We ran HSE06@PBE on monoclinic SnGe3Si2N8 (Pm, no. 6) (+1.5% (001) biaxial strain, out-of-plane dimension fixed) and found that its calculated smallest direct gap is 3.781 eV.
We ran HSE06@PBE on trigonal Lu2Ge2O5 (P-3m1, no. 164) (at 3 gigapascals) and found that its calculated smallest direct gap is 1.822 eV.
When YGaAl6O12 (P1) (on the lattice of YInAl6O12) is calculated with DFT (r2SCAN), the calculated smallest direct gap is 4.599 eV.
We ran hybrid DFT (HSE06) on cubic ordered AlAs0.25Sb0.75 (P-43m, no. 215) and found that its calculated smallest direct gap is 1.575 eV.
When Li3SbS3 (R3c) is calculated with DFT-PBE, the calculated smallest direct gap is 2.541 eV.
We ran HSE06@PBE on monoclinic ordered CdS0.125Se0.875 (Pm, no. 6) (+4.5% shear deformation between [100] and [010]) and found that its calculated smallest direct gap is 1.493 eV.
We ran HSE06@PBE on orthorhombic ZrGeO4 (Cmmm, no. 65) (in the ZrSiO4 lattice) and found that its calculated smallest direct gap is 3.525 eV.
When rhombohedral ordered Mg0.5Zn0.5O (R3m, no. 160) (+2.4% strain along [11-20], no Poisson relaxation) is calculated with HSE06@PBE, the calculated smallest direct gap is 3.229 eV. Experiment gives Mg0.5Zn0.5O (alloy, P63mc) a band gap of 4.5 eV (film).
We ran PBE0@PBE on TaNbO5 (P21/m) (-3% biaxial strain in the (001) plane) and found that its calculated smallest direct gap is 4.892 eV.
We ran HSE06@PBE on monoclinic HfPtS2Se2 (Pm, no. 6) and found that its calculated smallest direct gap is 1.491 eV.
When monoclinic Ti3GeO8 (Cm, no. 8) ((100)-plane biaxial strain: +3%) is calculated with DFT (LDA), the calculated smallest direct gap is 2.528 eV.
We ran DFT (r2SCAN) on tetragonal NaZnP (P4/nmm, no. 129) and found that its calculated smallest direct gap is 1.293 eV.
We ran HSE06@PBE on orthorhombic Ca2BiTaO6 (Pmm2, no. 25) and found that its calculated smallest direct gap is 3.176 eV.
When monoclinic Ge2Sn3SiN8 (Pm, no. 6) ((100)-plane biaxial strain: +1.5%) is calculated with DFT (r2SCAN), the calculated smallest direct gap is 1.377 eV.
We ran DFT-PBE on cubic LaAlO3 (Pm-3m, no. 221) (at 2 gigapascals) and found that its calculated smallest direct gap is 3.645 eV. Experimentally, LaAlO3 (perovskite, R-3c) at ambient pressure has a band gap of 5.6 eV.
We ran HSE06@PBE on Ga2AlBN4 (Pm) and found that its calculated smallest direct gap is 4.030 eV.